Computed values

According to Stillinger-Weber (force field), cubic cadmium sulfide (F-43m) (-1% uniaxial deformation along [001]) has an average volume per atom of 25 Å^3/atom. When unstrained CdS (F-43m) is measured, the volume is 24.81 Å³/atom (diffraction).
At the PET-OMAD-S (machine-learned potential) level, Ag2Ga2GeO6 (C2/m) shows an average volume per atom of 13 Å^3/atom.
According to PET-MAD-S 1.6 (machine-learned potential), HgTl2Cl2 (I4/mmm) has an average volume per atom of 37 Å^3/atom.
According to PBEsol, CaHfGeO5 (C2/c) (biaxial ε∥ = +3%, (001) plane) has an average volume per atom of 14 Å^3/atom.
At the CHGNet 0.3.0 (machine-learned potential) level, T′-La2CuO4 (I4/mmm) shows an average volume per atom of 15 Å^3/atom. When La2CuO4 (Cmce) is measured, the volume is 13.58 Å³/atom (diffraction).
According to PET-OMat-S (machine-learned potential), ordered Cd0.5Zn0.5Te (Pmm2) (biaxial ε∥ = +1%, (001) plane) has an average volume per atom of 33 Å^3/atom.
According to MACE-MPA-0 (machine-learned potential), Y2AsN (P4/mmm) (at 2.5 GPa) has an average volume per atom of 20 Å^3/atom.
According to OFR2, the nickel indium germanide Ni3In2Ge (P6/mmm) has an average volume per atom of 16 Å^3/atom.
According to r²SCAN+rVV10+SOC, ZnBe4Se2Te3 (I-4m2) has an average volume per atom of 21 Å^3/atom.
At the r2SCAN level, intermetallic WNi4 (I4/m) (-1% uniaxial deformation along [100]) shows an average volume per atom of 11 Å^3/atom. Experimentally, unstrained WNi4 (I4/m) has a volume of 11.67 Å³/atom (diffraction).
According to PBEsol, FrLiZnTeSe (C2221) has an average volume per atom of 28 Å^3/atom.
According to r2SCAN, the nickel silver silicide NiAg2Si (I-4m2) (remark: doubtful: it relaxed to a cell whose proportions differ from the given one's by over 8%) has an average volume per atom of 14 Å^3/atom.
At the r2SCAN level, CuCrSe2 (R3m) (at 15 GPa) shows an average volume per atom of 17 Å^3/atom. When CuCrSe2 (R3m) at ambient pressure is measured, the volume is 18.89 Å³/atom (diffraction).
According to rMS-RPBEl, the magnesium silver tin selenide MgAg2SnSe4 (I-42m) (biaxial ε∥ = +1%, (100) plane) has an average volume per atom of 28 Å^3/atom.
According to MS-B86bl, TiCoMo (Imma) has an average volume per atom of 14 Å^3/atom.
At the OFR2 level, intermetallic Co2Pt2CuAl (P4mm) shows an average volume per atom of 13 Å^3/atom.
According to LDA, SnMoS2Se2 (P-6m2) has an average volume per atom of 20 Å^3/atom.
At the PBEsol level, intermetallic MgZrRu4 (F-43m) shows an average volume per atom of 16 Å^3/atom.
At the HSE06 level, Zr6WPt (I4/mmm) (-2.4% uniaxial strain along [110]) shows an average volume per atom of 20 Å^3/atom.
At the PET-MAD-S 1.6 (machine-learned potential) level, Ba4Cd2BiAsSb2 (Pm) shows an average volume per atom of 37 Å^3/atom.
At the HSE06 level, Cs3RbAs4H4 (P1) (at 2 GPa) shows an average volume per atom of 25 Å^3/atom.
According to LDA, ordered AlAs0.5Sb0.5 (R-3m) has an average volume per atom of 20 Å^3/atom.
At the MS1 level, the rubidium thallium gallium selenide Rb2TlGaSe6 (Cm) shows an average volume per atom of 31 Å^3/atom.
At the MACE-MPA-0 (machine-learned potential) level, the calcium zinc oxide Ca4ZnO5 (I4) shows an average volume per atom of 13 Å^3/atom.